{"formula": "Mg2PbMnO6", "sg": "R3", "xc": "HISS", "theoretical largest Eg near the Fermi energy [eV]": 3.248, "theoretical energy of the lowest unoccupied state relative to the highest occupied state [eV]": 3.248, "maximum site-projected spin moment [μB]": 2.836}
{"formula": "wurtzite-derived BeSiN2", "xc": "evGW@r²SCAN", "theoretical largest Eg near the Fermi energy [eV]": 7.081, "theoretical energy of the lowest unoccupied state relative to the highest occupied state [eV]": 7.081}
{"formula": "alpha-V2O5", "case": "substitutional lead on the vanadium site, substituted fraction x = 1/8", "xc": "PBEsol", "remark": "doubtful", "theoretical largest Eg near the Fermi energy [eV]": 0.612, "experimental value": "undoped V2O5 (Pmmn): band gap 2.3 eV"}
{"formula": "W2La2O9", "sg": "P-1", "case": "substitutional rhodium on the tungsten site (6-fold site), substituted fraction x = 1/4", "xc": "DD-r²SCANH", "theoretical largest Eg near the Fermi energy [eV]": 2.783, "theoretical energy of the lowest unoccupied state relative to the highest occupied state [eV]": 2.783, "net spin magnetization integrated over the cell [μB]": 3, "maximum site-projected spin moment [μB]": 1.196}
{"formula": "HfLi2Cs2Se4", "sg": "C222", "case": "neutral oxygen in an interstitial position, 36 atoms per supercell", "xc": "PBEsol", "theoretical largest Eg near the Fermi energy [eV]": 2.303, "theoretical energy of the lowest unoccupied state relative to the highest occupied state [eV]": 2.303}
{"formula": "SnCdPSb", "sg": "I2_12_12_1", "xc": "HSE12+SOC", "theoretical largest Eg near the Fermi energy [eV]": 0.457, "theoretical energy of the lowest unoccupied state relative to the highest occupied state [eV]": 0.457}
{"formula": "Ca2TeCl2", "sg": "P-3m1", "case": "substitutional selenium on the tellurium site, substituted fraction x = 1/6", "xc": "DD-r²SCANH", "remark": "doubtful: the cells may differ in a second way, such as a distortion that only some of them made, so their differences needn't come from the stated change", "theoretical largest Eg near the Fermi energy [eV]": 4.305, "theoretical energy of the lowest unoccupied state relative to the highest occupied state [eV]": 4.305}
{"formula": "Pb2TeO5", "sg": "P-1", "xc": "HSE06", "theoretical largest Eg near the Fermi energy [eV]": 2.934, "theoretical energy of the lowest unoccupied state relative to the highest occupied state [eV]": 2.934}
{"formula": "Ga2In2PAs3", "sg": "P-4m2", "xc": "HSE06", "theoretical largest Eg near the Fermi energy [eV]": 0.955, "theoretical energy of the lowest unoccupied state relative to the highest occupied state [eV]": 0.955}
{"formula": "ZnSr2BaF8", "sg": "P2/m", "case": "neutral vacant fluorine site (4-fold site), 36 atoms per supercell", "xc": "HSE06", "theoretical largest Eg near the Fermi energy [eV]": 4.841, "theoretical energy of the lowest unoccupied state relative to the highest occupied state [eV]": 1.607, "net spin magnetization integrated over the cell [μB]": 1, "maximum site-projected spin moment [μB]": 0.254}
{"formula": "FeAgRb2F6", "sg": "Fm-3m", "case": "substitutional mercury on the silver site, substituted fraction x = 1/4", "xc": "B1WC", "remark": "not the ground state; doubtful", "theoretical largest Eg near the Fermi energy [eV]": 0.878, "net spin magnetization integrated over the cell [μB]": 19}
{"formula": "beta-NaFeO2-type ZnGeN2", "case": "substitutional vanadium on the germanium site, substituted fraction x = 1/8", "xc": "LAK", "theoretical largest Eg near the Fermi energy [eV]": 1.685, "theoretical energy of the lowest unoccupied state relative to the highest occupied state [eV]": 0.905, "experimental value": "undoped ZnGeN2 (Pna21): band gap 3.2 eV (powder, diffuse reflectance at room temperature)"}
{"formula": "HfGeSiN4", "sg": "Cm", "case": "neutral vacant nitrogen site (site 6 of 6), 28 atoms per supercell", "xc": "HSE06", "theoretical largest Eg near the Fermi energy [eV]": 0.369, "theoretical energy of the lowest unoccupied state relative to the highest occupied state [eV]": 0.000}
{"formula": "AgAlSiTe4", "sg": "I-4", "case": "neutral Li interstitial, 35-atom cell", "xc": "r²SCAN+rVV10", "theoretical largest Eg near the Fermi energy [eV]": 1.348, "theoretical energy of the lowest unoccupied state relative to the highest occupied state [eV]": 0.000}
{"formula": "Li4NpO5", "sg": "I4/m", "xc": "EV93", "remark": "doubtful", "theoretical largest Eg near the Fermi energy [eV]": 1.134}
{"formula": "CuC2N3", "sg": "Cmcm", "xc": "LDA", "theoretical largest Eg near the Fermi energy [eV]": 2.704, "theoretical energy of the lowest unoccupied state relative to the highest occupied state [eV]": 2.704}